[DFT-PBEsol] Ga3P2Sb (space group P3m1, no. 156): ΔH_f = -0.24 eV atom⁻¹
[HSEsol] CdZnSSe (space group P3m1), +1.2% uniaxial strain along [0001]: calculated band gap E_g = 1.53 eV; vs experimental value: Cd0.5Zn0.5S0.5Se0.5 (wurtzite, P63mc): band gap 2.45 eV (film, 300 K, optical transmission)
[DFT-r2SCAN] AuCdSn2 (space group P-3m1, no. 164), under biaxial strain of +3% in the (10-10) plane, other dimensions fixed: density of electronic states g(E) within roughly 0.2 eV on either side of the Fermi level = 0.358 states/eV per atom
[rev-vdW-DF2] MgGeO3 (space group R3m): unit-cell edge length a = 3.110 Å, lattice parameter c = 22.73 Å, mass per unit volume = 3.791 g cm⁻³, avg. NN distance r_NN = 1.924 Å; vs experimental value: MgGeO3 (ilmenite, R-3): density 4.97 g/cm³